{"compound": "AlIn₂YN₄", "space_group": "No. 6", "method": "rMS-RPBEl", "computed energy gap [eV]": 0.83}
{"compound": "GaAlIn₄Sc₆", "space_group": "No. 139", "method": "HSE", "computed energy gap [eV]": 0.00}
{"compound": "luzonite-type In₀.₇₅Ga₀.₂₅As", "space_group": "No. 215", "method": "HSE", "computed energy gap [eV]": 0.50, "measured": "In0.75Ga0.25As (alloy, F-43m): band gap = 0.57 eV (13 K, photoluminescence)"}
{"compound": "AlBiS2", "space_group": "P2/c", "method": "GGA-PBEsol", "computed energy gap [eV]": 0.00}